First-principles data

When ThZrN2I2 (space group P4mm) is calculated with rev-vdW-DF2, the volume per atom is 24.0 Å^3/atom. When Ta$_{3}$VN$_{4}$ (space group P-6m2, hexagonal) is calculated with SG4, the volume per atom is 10.1 Å^3/atom. We ran DFT-r2SCAN on Ni7PtSi4 (space group I-42m) and found that its volume per atom is 12.6 Å^3/atom. We ran DFT (LDA) on TaAu4 (space group I4/mmm) and found that its volume per atom is 16.6 Å^3/atom. We ran PET-OMAD-S (machine-learned potential) on Ca$_{3}$Cu$_{3}$Ga$_{6}$SnSi$_{2}$ (space group C2, monoclinic) and found that its volume per atom is 18.3 Å^3/atom. When Ag3AsO4 (P-43n) is measured, the volume is 14.31 Å³/atom (diffraction). When silver arsenate (space group R3c, rhombohedral) is calculated with optB88-vdW, the volume per atom is 14.9 Å^3/atom. In the lab, NaHg (Cmcm) shows a volume of 25.26 Å³/atom (diffraction). We ran DFT-PBEsol on NaHg (space group Cmcm) and found that its volume per atom is 24.6 Å^3/atom. When IrO2 (P42/mnm) is measured, the volume is 10.68 Å³/atom (diffraction). When IrO2 (space group P42/mnm) is calculated with DFT-PBEsol, the volume per atom is 10.5 Å^3/atom.